hybrid DFT (HSE06) predicts that orthorhombic Br4 Mn1 Rb2 (Fmmm) ([001] axis strained by +2%, remaining dimensions unchanged) has a largest local magnetic moment (spin contribution) of 4.518 Bohr magnetons.
DFT-LDA predicts that orthorhombic Pt1 U1 (Cmcm) (+3.6% (001) biaxial strain, out-of-plane dimension fixed) (remark: doubtful: a label or description may not fit the structure that was computed) has a magnetization M of 0.49 Bohr magnetons per atom. Experiment gives unstrained Pt1 U1 (CrB type, Cmcm) a saturation moment per atom of 0.113 μB.
PET-OMat-S (machine-learned potential) predicts that 3R-copper(I) gallium oxide (under uniaxial strain of -0.75% in the [11-20] direction) has a mean atomic volume of 11.3 Å3/atom. Experiment gives unstrained CuGaO2 (R-3m) a volume of 11.32 Å³/atom (diffraction).
PET-OMat-S (machine-learned potential) predicts that tetragonal Na2 Te4 Ti1 Zn1 (I-4) has an arithmetic mean of the Voigt and Reuss shear moduli of 5.85 GPa, a polycrystalline Young's modulus (Hill) of 16.10 GPa, an elastic tensor component C11 of 33.60 GPa, an elastic tensor component C12 of 19.02 GPa, an elastic tensor component C13 of 18.74 GPa and an elastic tensor component C33 of 21.45 GPa.